GaIn3As2Sb2 (space group R3m, rhombohedral), +1% [11-20] uniaxial strain | vdW-DF-cx | mean atomic volume: 31.0 A^3/atom
FeRbF3 (space group Pm-3m, cubic) | PET-OMat-S (machine-learned potential) (remark: not the ground state) | mean atomic volume: 15.3 A^3/atom
zirconium orthogermanate (space group Cmmm, orthorhombic) | PBEsol | mean atomic volume: 11.1 A^3/atom [experiment: ZrGeO4 (I41/a): volume = 10.41 Å³/atom (diffraction)]
NbTi3ZrN5 (space group I4mm, tetragonal), -1.2% (001) biaxial strain | rev-vdW-DF2 | electronic DOS in a window of about ±0.2 eV centered on the Fermi energy: 0.367 states/eV per atom | mean in-plane stress σ_∥ (positive = tensile): -8.605 GPa
WNb2CN2 (space group P-6m2) | PBEsol | formation energy from the elements: -0.78 eV/atom
Zn2PCl (space group P-4m2, tetragonal) | LDA | calculated band-gap energy: 0.00 eV
4H-carborundum (space group P6_3mc, hexagonal) | vdW-DF-C09 | calculated min. direct gap: 3.289 eV [experiment: SiC (cubic, F-43m): smallest direct gap = 6.0 eV (300 K)]
manganese metagermanate ilmenite | PBE+U | mean atomic volume: 11.0 A^3/atom [experiment: MnGeO3 (Pbca): volume = 12.07 Å³/atom (diffraction)]